DFT results

- ZnTa2O6 in P42/mnm: HSEsol a 4.708 angstrom, unit-cell parameter c 9.130 angstrom
- tetragonal dimanganese antimonide: vdW-DF-cx a 3.867 angstrom, unit-cell parameter c 6.305 angstrom [measured: a = 4.08, c = 6.56 Å (Cu2Sb type)]
- wolframite-type MnMoO4 in P2/c: HSE06+D3 (remark: D3 may have made this false; of the electrons alone, at long wavelengths) index of refraction (n) 2.33, n_max − n_min 0.216 [measured: MnMoO4 (C2/m): refractive index 2.11 (mean index, strongly birefringent)]
- hcp Tm in P63/mmc: OFR2 (remark: 4f moments left out) spin magnetic moment μS on the thulium atom 0.00 Bohr magnetons [measured: ordered moment 7 μB (hexagonal, for Tm, neutron diffraction)]
- alpha-silver gallium oxide: r2SCAN0 calculated minimum direct band gap 4.64 eV [measured: AgGaO2 (β, cristobalite structure, Pna21): band gap 2.18 eV]
- titanium(III) oxychloride in Pmmn, no. 59: HSEsol single-crystal elastic constant C33 4.1 GPa, single-crystal elastic constant C44 1.8 GPa, single-crystal elastic constant C66 51.4 GPa
- ilmenite NiTiO3 in R-3: revPBE+D3 (remark: D3 may have made this false; without LO-TO splitting) highest phonon wavenumber at q = 0 (without LO–TO splitting) 664 cm^-1 [measured: highest zone-centre phonon 705 cm⁻¹ (powder, Raman spectroscopy)]
- NaCl-type gadolinium nitride: AM05 spin magnetic moment μS on the gadolinium atom 6.85 Bohr magnetons [measured: GdN (Fm-3m): ordered moment 7 μB (film, 79.4 nm, for Gd, SQUID saturation magnetisation)]